## Ni2Si2Ti [I4/mmm, #139]
OFR2 results
formation energy: -0.6 eV per atom

## Na2Rb2Se4Ti [C222, #21]
BEEF-vdW results
formation energy: -1.2 eV per atom

## Cs2AcLaSe4 [P2/m]
SevenNet-l3i5 (machine-learned potential) results
formation energy: -1.8 eV per atom

## GaMoSb [I4mm, #107]
r2SCAN results
formation energy: 0.0 eV per atom

## BiCa4OP [I4mm, #107]
r2SCAN results
formation energy: -1.8 eV per atom

## Ni3W [Pm-3n, #223]
rev-vdW-DF2 results
formation energy: -0.1 eV per atom

## Mg2N3Nb [C2/c, #15]
HSE06 results
formation energy: -1.1 eV per atom

## F6InNaRb2 [I4/m, #87]
LDA results
remark: doubtful: it includes the strain energy of another functional's geometry
formation energy: -2.9 eV per atom

## AlCuSTe [I2_12_12_1, #24]
PBEsol+D3 results
remark: doubtful: it includes the strain energy of another functional's geometry
formation energy: -0.5 eV per atom

## SrCaBiBr [R3m]
PBEsol results
formation energy: -1.4 eV per atom

## SrTiNiAs2 [I-4m2]
PBEsol results
formation energy: -0.9 eV per atom

## Ni2PtZn [I-4m2, #119]
MACE-MPA-0 (machine-learned potential) results
formation energy: -0.2 eV per atom

## AuInNi2 [P4/mmm, #123]
LDA results
formation energy: -0.2 eV per atom

## Fe2Zn3 [P-3m1, #164]
HSE06 results
formation energy: 0.2 eV per atom

## Cd2OSe [Fdd2, #43]
r2SCAN results
formation energy: -0.9 eV per atom

## BaGa4Si4Sr3 [P-6m2, #187]
PBEsol results
formation energy: -0.5 eV per atom

## Pt7Sb [Fm-3m, #225]
LDA results
formation energy: -0.1 eV per atom

## AgCuGeHgSe4 [I-4, #82]
LDA results
remark: doubtful: it includes the strain energy of another functional's geometry
formation energy: -0.1 eV per atom

## BeZn3Te2S2 [C2]
BLYP results
remark: doubtful: it includes the strain energy of another functional's geometry
formation energy: -0.7 eV per atom

## Co2FeGa [Fm-3m, #225]
PBEsol results
formation energy: -0.2 eV per atom
experiment: formation enthalpy -0.2674 eV/atom (powder, 298 K, high-temperature direct synthesis calorimetry)

## CdHg2Se6Zn3 [Pmm2, #25]
PBEsol+D3(BJ) results
remark: doubtful: it includes the strain energy of another functional's geometry
formation energy: -0.4 eV per atom

## SrMgPtGe2 [I-4m2]
r2SCAN+D3(BJ)-ATM results
formation energy: -0.7 eV per atom

## Nb3Ru [Pm-3n, #223]
PET-OMAD-S (machine-learned potential) results
formation energy: -0.2 eV per atom

## Mg3Se4Zn [R-3m, #166]
r2SCAN results
formation energy: -1.2 eV per atom